First-principles data

DFT-PBEsol run on CuS (space group P63/mmc) finished: mean atomic volume = 14.2 Å³ per atom; vs expt.: CuS (Cmcm): volume 16.71 Å³/atom (8 K, diffraction)
vdW-DF run on cubic AgCu7 (space group Fm-3m, cubic) finished: mean atomic volume = 13.4 Å³ per atom
DFT-PBEsol run on orthorhombic Hf2B3C (space group Imm2, orthorhombic) finished: mean atomic volume = 9.4 Å³ per atom
HSE06+D3 run on rhombohedral ZnIn2Se4 (space group R3m, rhombohedral), +2% biaxial strain in the (0001) plane finished: mean atomic volume = 26.9 Å³ per atom; vs expt.: unstrained ZnIn2Se4 (I-4): volume 26.60 Å³/atom (diffraction)
PET-OMat-S (machine-learned potential) run on orthorhombic Co3PdNi4 (space group Pmm2, orthorhombic) finished: mean atomic volume = 11.4 Å³ per atom
DFT-PBEsol run on B1 ZnO, +1.5% uniaxial strain along [001] finished: mean atomic volume = 9.7 Å³ per atom; vs expt.: unstrained ZnO (P63mc): volume 11.90 Å³/atom (293 K, diffraction)
DFT-PBEsol run on tetragonal MoRh8 (space group I4/mmm, tetragonal) finished: mean atomic volume = 13.8 Å³ per atom
DFT (r2SCAN) run on monoclinic Au2CuSn4 (space group C2/m, monoclinic), at 1.5 GPa finished: mean atomic volume = 22.1 Å³ per atom
vdW-DF-cx run on monoclinic ScSeF (space group C2/m, monoclinic) finished: mean atomic volume = 17.8 Å³ per atom
MS-B86bl run on cubic FeIr3 (space group Pm-3m, cubic) finished: mean atomic volume = 13.6 Å³ per atom
hybrid DFT (HSE06) run on tetragonal Tl2MgBr2Cl2 (space group I4/mmm, tetragonal) finished: mean atomic volume = 30.1 Å³ per atom
EAM (force field) run on monoclinic Ta2WMo6 (space group C2/m, monoclinic), -2% uniaxial strain along [001] finished: mean atomic volume = 16.0 Å³ per atom